Simulation summary

## α-iron
CHGNet 0.3.0 (machine-learned potential) results
atomic volume: 11.5 Å^3/atom
observed: volume 11.76 Å³/atom (298 K, diffraction)